orthorhombic HfFe₆Ga₆ [Immm] was studied in DFT (r2SCAN), where its bulk modulus equals 139 GPa. rhombohedral ordered Mg₁.₅Zn₃.₅Ag [R3̄m] was studied in DFT (r2SCAN), where its bulk modulus equals 82 GPa. orthorhombic MnTi₂O₅ [Cmcm] was studied in r2SCAN+U, where its bulk modulus equals 179 GPa. trigonal Hf₂Ni₃CuGa₂ [P3m1] was studied in DFT (r2SCAN), where its bulk modulus equals 166 GPa. orthorhombic SrPtAgAl₅ [Imm2] was studied in DFT (r2SCAN), where its bulk modulus equals 85 GPa. Within DFT (r2SCAN), tetragonal CePt₃B [P4mm] is found to have a bulk modulus of 177 GPa. Experimentally, CePt3B (P4mm) has a bulk modulus of 155 GPa (synchrotron powder XRD in a diamond anvil cell with He). tetragonal SrBi₂Cu₂O₄Te₂ [I4/mmm] was studied in r2SCAN+rVV10, where its bulk modulus equals 44 GPa. tetragonal Ca₈Sb₅Te [I4̄] was studied in r2SCAN+rVV10, where its bulk modulus equals 43 GPa. orthorhombic Sc₃Zn₁₁ [Immm] was studied in DFT (r2SCAN), where its bulk modulus equals 92 GPa. monoclinic FeAsO₂Cl [P2₁/m] was studied in r2SCAN+U, where its bulk modulus equals 69 GPa. Y4PSe2S [P2/m] was studied in DFT (r2SCAN), where its bulk modulus equals 86 GPa. Within r2SCAN+rVV10, Y4CI5 [C2/m] is found to have a bulk modulus of 32 GPa. IrZnB [P21/m] was studied in DFT (r2SCAN), where its bulk modulus equals 214 GPa. Within r2SCAN+U, cubic BiCu₃Mn₄O₁₂ [Im3̄] is found to have a bulk modulus of 214 GPa. orthorhombic Ti₆Ge₅ [Ibam] was studied in DFT (r2SCAN), where its bulk modulus equals 139 GPa. KNd(SO4)2 [P-1] was studied in DFT (r2SCAN), where its bulk modulus equals 40 GPa.